First-principles data

| crystal | space group | theory | volume per atom [A^3/atom] | observed |
|---|---|---|---|---|
| TaF5 (tantalum pentafluoride) | Pnma, orthorhombic | r²SCAN+rVV10 | 15.4 | TaF5 (C2/m): volume = 14.23 Å³/atom (diffraction) |
| Cu1 Ru2 Sc3 | Cmmm, orthorhombic | r2SCAN meta-GGA | 16.5 | - |
| Rh3 V1 Zn2 | Cmmm, orthorhombic | r2SCAN meta-GGA | 13.4 | - |
| Hf3 Ir1 N1 | Cmcm, orthorhombic | r2SCAN meta-GGA | 16.3 | - |
| Pt2 Sb1 Sn1 Sr1 | P4/nmm, tetragonal | r2SCAN meta-GGA | 23.1 | - |
| Ba4BiSbN | I4mm | r²SCAN+rVV10 | 36.8 | - |
| Bi1 La6 Se3 Sn2 | C2/m, monoclinic | r²SCAN+rVV10 | 32.1 | - |
| Ag1 F8 K1 Tl2 | Pmmm, orthorhombic | r2SCAN meta-GGA | 14.5 | - |
| Ti2MoSi | P4/mmm | r2SCAN meta-GGA | 15.0 | - |
| Ge6 Hf4 Ir7 | Im-3m, cubic | r2SCAN meta-GGA | 15.9 | - |
| Am1 Rb1 S2 | R-3m, rhombohedral | r²SCAN+rVV10 | 28.3 | - |
| Al1 H2 O10 P3 | P2_1/c, monoclinic | r2SCAN meta-GGA | 11.0 | volume = 11.01 Å³/atom (diffraction) |